Calculated properties

We ran DFT-r2SCAN on BaCu2GeS4 (space group I-42m) and found that its enthalpy of formation is -0.91 eV/atom.
We ran DFT-r2SCAN on KSbSn2Te4 (space group No. 12) and found that its ion-clamped dielectric constant is 21.26.
When Hf2O6PbSr (space group No. 44) is calculated with DFT-HSE06, the calculated minimum direct energy gap is 4.85 eV, the ρ is 8.99 g cm⁻³ and the decomposition energy ΔEd (compound minus competing phases) is 24 meV/atom.
We ran DFT-r2SCAN on H2Mo3Ti2 (space group No. 139) and found that its average volume per atom is 11.9 Å3/atom.
We ran DFT-PBE on CuPb2Sc3Zr3 (space group No. 189) and found that its calculated band gap Eg is 0.00 eV.
When FeSi-type SiTc is calculated with DFT-r2SCAN, the electrical resistivity due to phonon scattering at 300 K in the direction of highest conductivity, calculated with r²SCAN is 68.14 μΩ cm, the maximum-to-minimum directional resistivity ratio from the r²SCAN functional is 1, the ρph(77 K) from Ziman's resistivity formula is 8.63 μΩ cm, the r2SCAN relative temperature coefficient of the electron-phonon resistivity, d(ln ρ)/dT, at 300 K is 0.38 % per K, the Drude momentum relaxation time at T = 300 K calculated with r²SCAN is 7.1 fs and the ħω_p (r²SCAN) is 3.19 eV.
When BaMgSi (space group No. 62) is calculated with DFT-HSE06, the calculated minimum direct energy gap is 0.35 eV.
We ran DFT-r2SCAN on Rh3ZnGa2 (space group P-3m1) and found that its average volume per atom is 13.4 Å3/atom.
We ran a Pourbaix diagram (r2SCAN, with tabulated energies of ions and oxides) on Li3MgPd2Si2 (space group R3m) (pH: 7) and found that its aqueous decomposition free energy ΔG_pbx at 1.23 V and pH 7 is 4.37 eV/atom, its proportion of atoms other than O and H forming aqueous or gaseous species at 1.23 V and pH 7 is 75 % and its volume ratio of oxygen-containing solid products to the parent phase at pH 7 and 1.23 V is 0.5.
We ran DFT-r2SCAN on NbO6RbW (space group No. 19) and found that its enthalpy of formation is -2.46 eV/atom.
When AlKTe2 (space group No. 140) is calculated with r2SCAN+rVV10, the pressure derivative of the average refractive index (dn/dP) is 46.10 10⁻³ per GPa, the max. stress optical coefficient (SOC) is 32.09 per TPa, the largest longitudinal-mode acousto-optic figure of merit is 69.6 10⁻¹⁵ s³/kg and the maximum Brillouin figure of merit n⁷p²/(ρv) is 1367.6 10⁻⁹ m² s/kg.
When BaO (space group No. 194) is calculated with DFT-HSE06, the calculated minimum direct energy gap is 3.49 eV. As measured, BaO (NaCl type, Fm-3m) has a smallest direct gap of 3.98 eV (single crystal, 2 K, direct gap at X point).